| compound | symmetry | system | experimental value | functional | remark | result |
|---|---|---|---|---|---|---|
| CrAlF6 | R-3 | - | - | r2SCAN+rVV10 | - | maximum site-projected spin moment 2.548 Bohr magnetons |
| MnI2O6 | No. 4 | - | ordered moment 4.47 μB (for Mn, 1.6 K, neutron powder diffraction) | r2SCAN | not the ground state | maximum site-projected spin moment 4.499 Bohr magnetons |
| MnFe2Al | I4/mmm | - | - | N12 | - | maximum site-projected spin moment 1.989 Bohr magnetons |
| perovskite manganese metatitanate | - | (100) facet, d_slab = 10.6 Å | - | PBEsol+U | not the ground state | maximum site-projected spin moment 4.627 Bohr magnetons |
| Ti6WO12 | No. 148 | (11-20) facet, d_slab = 9.0 Å | - | r2SCAN+D3(BJ) | - | maximum site-projected spin moment 0.659 Bohr magnetons |
| GdNbO4 | P2/c | (010) surface, 10.9 Å film | - | HSE06 | - | maximum site-projected spin moment 6.935 Bohr magnetons |
| SrCo2Zn3 | No. 191 | - | - | vdW-DF2 | - | maximum site-projected spin moment 0.592 Bohr magnetons |
| beta-CuCNS | No. 186 | tin-on-sulfur substitution (SnS), on 1 of 8 sublattice sites | - | PBEsol | - | maximum site-projected spin moment 0.009 Bohr magnetons |
| BaSrV4Mo2O16 | C2/m | - | - | HSE06 | - | maximum site-projected spin moment 1.464 Bohr magnetons |
| chromium(III) oxide chloride | No. 59 | - | - | HSE06 | - | maximum site-projected spin moment 2.938 Bohr magnetons |
| Co11Pb4Si | No. 221 | - | - | LDA | - | maximum site-projected spin moment 1.389 Bohr magnetons; magnetocrystalline anisotropy K per atom (K > 0 for an easy axis) 0.000 meV/atom; magnetocrystalline anisotropy constant K (K > 0 for an easy axis) 0.000 MJ/m³; orbital moment m_orb of the most strongly magnetic element 0.089 Bohr magnetons |
| KMnSbI6 | No. 149 | (11-20) facet, d_slab = 11.3 Å | - | HSE06 | doubtful: the result may have an error that comes from the set-up or the analysis | maximum site-projected spin moment 4.664 Bohr magnetons |
| PrAlO3 | R-3c | (11-20) surface, 5.3 Å film | - | TASK | - | maximum site-projected spin moment 1.848 Bohr magnetons |
| ordered In0.75Ga0.25Se | No. 160 | neutral vacant gallium site (VGa), simulation box of 32 atoms | - | PBEsol+D3 | - | maximum site-projected spin moment 0.063 Bohr magnetons |
| plutonium(III) bromide | No. 63 | - | - | LDA+U | - | maximum site-projected spin moment 4.786 Bohr magnetons |
| ordered TiBr0.5I2.5 | No. 38 | - | - | r2SCAN+D3(BJ) | - | maximum site-projected spin moment 0.924 Bohr magnetons |